Calculations on Ge₅Sn₇ (P3m1) with r2SCAN+rVV10 yield a calculated band-gap energy of 0.0 eV.
Calculations on In₂GaAlN₄ (P3m1) (ordering with P3m1 symmetry, 30% of pairs unlike) with MACE-MPA-0+D3(BJ) (machine-learned potential) yield an E_rel (reference: P3m1 ordering, 40% unlike pairs) of 7.047 meV/atom.
Calculations on InGa₃As₂Sb₂ (Pm) (-2% (001) biaxial strain) with PET-OMat-S (machine-learned potential) yield an energy relative to the unstrained structure of 7.314 meV/atom and an average in-plane stress (σxx + σyy)/2 (tensile > 0) of -2.077 GPa.
Calculations on InSc3O6 (Cm) (+2.4% biaxial strain in the (010) plane) with PBE (remark: doubtful) yield a reciprocal of the direction-averaged inverse hole effective mass of 3.136 m_e.
Calculations on CaTlBi (F4̄3m) with PBE+D3 (remark: doubtful) yield a density of states within about 0.2 eV of the Fermi energy of 0.458 states/eV per atom.
With LDA, we obtain for Ta₃NbC₂N₂ (P3m1) (remark: doubtful: it includes the strain energy of another functional's geometry) a ΔHf of -0.6 eV per atom.
With PBE, we obtain for CsAgP2S6 (Imm2) (remark: doubtful) a reciprocal of the direction-averaged inverse hole effective mass of 1.524 m_e.
Measurements on BN (hexagonal (layered), P63/mmc) find a smallest direct gap of 6.42 eV (film, 300 K, photocurrent excitation spectroscopy). With HSE06@PBE, we obtain for h-BN (P63/mmc) (-2.4% uniaxial strain along [1-100], other dimensions held) a calculated minimum direct band gap of 4.906 eV.
With PET-OMat-S (machine-learned potential), we obtain for TiTa₄NbC₆ (P3m1) ([0001] axis strained uniaxially by +1.6%) an energy relative to the unstrained structure of 3.298 meV/atom and a uniaxial tensile stress (negative in compression) of 5.957 GPa.
With PBE, we obtain for Zr₃Al₃C₅ (P6₃/mmc) ([0001] axis strained uniaxially by +3%) a density of states within about 0.4 eV of the Fermi energy of 0.095 states/eV per atom.
With r2SCAN, we obtain for MnGeVO₄ (I2₁2₁2₁) a largest atomic spin magnetic moment of 4.520 μ_B.
With HSE06, we obtain for MoSTe (P3m1) (+1% (0001) biaxial strain) (remark: doubtful: the step to a band edge, which was taken from another method's bands, may not hold here) a calculated band-gap energy of 0.0 eV.
With PBEsol, we obtain for Pb2NiWO6 (Fm-3m) (-1% uniaxial strain along [001]) a total magnetic moment per atom of 0.2 μB/atom.
Calculations on Ti₂Ga₂SnGe (P4mm) with PBEsol yield a density of states within about 0.2 eV of the Fermi energy of 0.649 states/eV per atom.
Calculations on Pb₂HfTiO₆ (Fm3̄m) ([110] axis strained uniaxially by -2.4%) with PBEsol yield a calculated minimum direct band gap of 2.358 eV.
Measurements on LiCl (Fm-3m) find a highest zone-centre phonon of 201 cm⁻¹ (film, far-infrared transmission). With PBE+D4, we obtain for rock-salt LiCl (Fm-3m) (+2% biaxial strain in the (001) plane) (remark: without LO-TO splitting) a highest phonon wavenumber at q = 0 (without LO–TO splitting) of 234 cm⁻¹.
Calculations on GaBP₂ (P4̄m2) with PBEsol yield a calculated minimum direct band gap of 0.625 eV.
With WC, we obtain for Tl₂InI₃ (Cmmm) a calculated minimum direct band gap of 1.324 eV.
Calculations on BaAl₂TiO₆ (P4/mmm) with MACE-MPA-0 (machine-learned potential) yield a bulk modulus K of 171 GPa.
As measured, WSe2 (P63/mmc) has a band gap of 1.3 eV (2H, time-resolved ARPES). Calculations on 2H-WSe₂ with LDA yield a calculated band-gap energy of 0.9 eV.
Calculations on YMnSe3 (P63/mmc) with PBEsol yield a total magnetic moment per atom of 0.8 μB/atom.
Calculations on W₂TiVO₈ (Immm) with PBE (remark: not the ground state) yield a d_max from V to its first coordination shell of 2.014 angstrom.
As measured, GaP (F-43m) has a shear modulus of 55.3 GPa (isotropic average of measured elastic constants), a Young's modulus of 140 GPa, a C11 of 141.2 GPa (zincblende, single crystal, 300 K, n-type, 1-8e16 cm-3), a C12 of 62.53 GPa (zincblende, single crystal, 300 K, n-type, 1-8e16 cm-3) and a C44 of 70.47 GPa (zincblende, single crystal, 300 K, n-type, 1-8e16 cm-3). With PBEsol, we obtain for GaP a G_Hill of 50.29 GPa, a polycrystalline Young's modulus (Hill) of 126.5 GPa, a C11 of 133.7 GPa, a C12 of 63.56 GPa and a C44 of 64.01 GPa.
In experiments on SrPd2 (Fd-3m), the volume is 19.77 Å³/atom (diffraction). With RPBE, we obtain for cubic Laves phase SrPd₂ a volume per atom of 22 A^3/atom.